DFT results

Formula  Symmetry  Case  measured  Theory  Remark  Result
Ge1 Si3  Imm2  (010) face, d_slab = 12.8 Å, hydrogen termination  -  PBEsol  -  slab thickness between the outermost non-H nuclei 10.34 Å; shortest distance between non-H atoms 2.340 Å
As1 Cd2 P1 Se6  R3  -  -  r2SCAN+D3(BJ)  -  me* 0.22 m_e
Au1 Cu1 Ti2  P4mm  (110) face, slab thickness = 6.8 Å  -  PBEsol  -  specific surface energy 1.9 J/m²
zinc sulfide  -  (101̄0)-oriented film, thickness ≈ 10 Å, O substituted for the outermost S  -  PBEsol  -  valence band maximum below the vacuum level 5.7 eV
MgZnGeSiO6  R3  -  -  WC  -  me* 0.32 m_e
WAs  P63mc  (10-10) surface, 5.2 Å film  -  PBE  -  work function 4.7 eV
cupric oxide  P4₂/mmc  (101) face, slab thickness = 10.1 Å  -  PBEsol  -  average DOS within approximately ±0.2 eV of the Fermi level 0.597 states/eV per atom
Td-tungsten ditelluride  -  2D form, 3-layer  WTe2 (Pmn21): work function 4.9 eV ((001) face, laser ARPES)  optB88-vdW  doubtful: the result may have an error that comes from the set-up or the analysis  work function 4.5 eV
Bi1 Li2 Mg1  P4/mmm  substitutional lead on the bismuth site (Pb_Bi), 1 in every 8 substituted  -  r2SCAN+rVV10  -  substitution energy 0.7 eV
Cu3 Ga1 In2 Se6  P4̄m2  neutral indium vacancy (V_In), calculated in a cell of 24 atoms  -  PBEsol  doubtful  net spin magnetization integrated over the cell 0.923 μ_B
Ga2 N1 P1  P3m1  substitutional tellurium on the phosphorus site (Te_P), 1 in every 9 substituted  -  PET-OMAD-S (machine-learned potential)  -  substitution energy 1.2 eV
Cu3 Sn1  Pmmn  -  -  PBEsol  -  average DOS within approximately ±0.2 eV of the Fermi level 0.261 states/eV per atom
InGaS2  R3m  -  -  r2SCAN+D3(BJ)  -  me* 0.20 m_e
Cl6 Mg2 Zn1  C2/m  2D form, 1-layer-thick film  -  LDA  -  hole eff. mass (directional harmonic avg.) 1.378 m_e
spinel cadmium indate  -  neutral indium vacancy (V_In), pure-element reservoirs, 28-atom supercell  -  PBEsol  -  defect formation enthalpy ΔHf 8.8 eV
C3 Hf1 Nb1 Ta1  Imm2  (010) face, slab thickness = 4.5 Å  -  r2SCAN+D3(BJ)  -  specific surface energy 2.2 J/m²
Co1 Cu1 Fe2  Pmmm  -  -  LDA  -  magnetization M 1.6 μB per atom
Ti3W3Sb2  R32  neutral W vacancy, 32-atom cell  -  r2SCAN  -  average DOS within approximately ±0.4 eV of the Fermi level 0.610 states/eV per atom
S3 Sb4 Se3  Pmn2₁  2D form, 2-layer  -  SevenNet-l3i5+D3(BJ) (machine-learned potential)  -  cleavage energy Ecl 0.5 J/m²
Cd3 S2 Se1  P3m1  (112̄0) face, slab thickness = 4.3 Å  -  PBE  -  mean nearest-neighbor separation 2.507 Å; vertical distance between the film's topmost and bottommost nuclei 2.781 Å; minimum interatomic distance 2.482 Å
PdPtSbSn  P3m1  (11-20) surface, 6.2 Å film  -  PBE  -  work function 4.5 eV
Ga2AlPAs2  Imm2  -  -  PBE  -  hole eff. mass (directional harmonic avg.) 0.154 m_e; shear modulus (VRH average) 43.16 GPa; Hill-averaged Young's modulus 106.9 GPa; Poisson's ratio (Hill) 0.238; Vickers hardness (empirical model) 6.518 GPa
C1 Hf2 N2 V1  Imm2  (010) face, slab thickness = 8.9 Å  -  r2SCAN+rVV10  not the ground state; doubtful: it includes the strain energy of another functional's geometry  specific surface energy 1.8 J/m²
Al1 Ga1 In2 N4  I4̄2m  neutral gallium vacancy (V_Ga), pure-element reservoirs, 32-atom supercell  -  PBE  -  defect formation enthalpy ΔHf 6.5 eV